GGA-PBE predicts that GeSb2Te4 [I-4m2] has a volume of 32.2 Å³/atom.
MACE-MPA-0 (machine-learned potential) gives Sn2BiNbO6 [Amm2, #38] a volume of 17.5 Å³/atom.
GGA-PBEsol predicts that ordered CaZr0.5Ti0.5O3 [Fm-3m, #225] has a volume of 12.5 Å³/atom.
GGA-PBEsol predicts that Ge2SiN4 [Cc, #9] ((100)-plane biaxial strain: +1.5%) has a volume of 10.9 Å³/atom.
GGA-PBEsol gives TaMoN2 [P-6] (+2% uniaxial strain along [11-20]) a volume of 11.0 Å³/atom.
rev-vdW-DF2 gives merenskyite (PdTe2) a volume of 24.7 Å³/atom. In the lab, PdTe2 (P-3m1) shows a volume of 23.90 Å³/atom (113 K, diffraction).
GGA-PBEsol gives ScInO3 [R32, #155] (+1.6% uniaxial strain parallel to [11-20]) a volume of 12.3 Å³/atom.
PBE+D3 gives BiInO3 [Pnma, #62] ((001)-plane biaxial strain: +2%) a volume of 14.6 Å³/atom. In experiments on unstrained BiInO3 (Pnma), the volume is 13.99 Å³/atom (diffraction).
PET-OMAD-S (machine-learned potential) gives Hf3NbO8 [Pmm2, #25] (-0.75% uniaxial strain parallel to [001]) a volume of 10.6 Å³/atom.
GGA-PBEsol predicts that KHgAs [P63mc] has a volume of 32.7 Å³/atom. When KHgAs (P63/mmc) is measured, the volume is 29.24 Å³/atom (diffraction).
r²SCAN predicts that NbRu [R-3m, #166] has a volume of 15.8 Å³/atom. Measurements on NbRu (P4/mmm) find a volume of 15.88 Å³/atom (diffraction).
rVV10 predicts that PtS2 [P-3m1] (+1% biaxial strain in the (0001) plane) has a volume of 19.2 Å³/atom. Experiment gives unstrained PtS2 (P-3m1) a volume of 18.26 Å³/atom (diffraction).